Compound & Symmetry & Case & observed & Theory & Result \\
\hline
Pt2HfS6 & C2/m, No. 12 & - & - & HSE06+D3(BJ) & calculated minimum direct band gap 2.137 eV \\
SnSiGeO6 & P1, No. 1 & biaxially strained by +1.6% in the (010) plane & - & PET-MAD-S 1.6 (machine-learned potential) & average volume per atom 14.8 Å3/atom \\
OsHBr2Cl4 & C2/m, No. 12 & - & - & LDA & highest spin moment of any atom 1.622 μB \\
Fe3As & Pm-3n, No. 223 & - & - & SOGGA & total magnetic moment per atom 1.66 μB per atom \\
VMnInF6 & P312, No. 149 & - & - & rMS-RPBEl & highest spin moment of any atom 4.610 μB \\
TeAsBr & P3m1, No. 156 & - & - & TASK & conduction-band effective mass 0.31 m_e \\
MnV11 & Immm, No. 71 & - & - & r²SCAN & density of states within about 0.4 eV of the Fermi energy 1.392 states/eV per atom \\
Al2WNb3B2 & P3m1, No. 156 & - & - & HSE06 & calculated band-gap energy 0.00 eV \\
Al2AgLiSe4 & I-4, No. 82 & - & - & HISS & elastic-constant Debye temperature T_D 256.9 K \\
CsHBr2 & I4/mcm, No. 140 & - & - & LDA & average volume per atom 30.9 Å3/atom \\
Pb5S2SeTe2 & I4mm, No. 107 & - & - & HSE06 & average volume per atom 31.2 Å3/atom \\
rock-salt YTe & - & - & bulk modulus 67 GPa (powder, high-pressure energy-dispersive XRD) & PBEsol & bulk elastic modulus 69 GPa \\
alpha-cristobalite SiO2 & P41212, No. 92 & - & volume 14.27 Å³/atom (diffraction) & PET-OMat-S (machine-learned potential) & average volume per atom 15.3 Å3/atom \\
Ga3In2N5 & R3m, No. 160 & - & - & PET-MAD-S 1.6 (machine-learned potential) & minimum optical phonon frequency ω_min at the Γ point (imaginary modes negative) 60.59 cm-1 \\
CoNi2Ag3Sn6 & Pm & - & - & PBEsol & average volume per atom 19.0 Å3/atom \\
TiSHCl & R3m, No. 160 & - & - & DSH & calculated minimum direct band gap 2.662 eV; median optical excitation energy 5.688 eV \\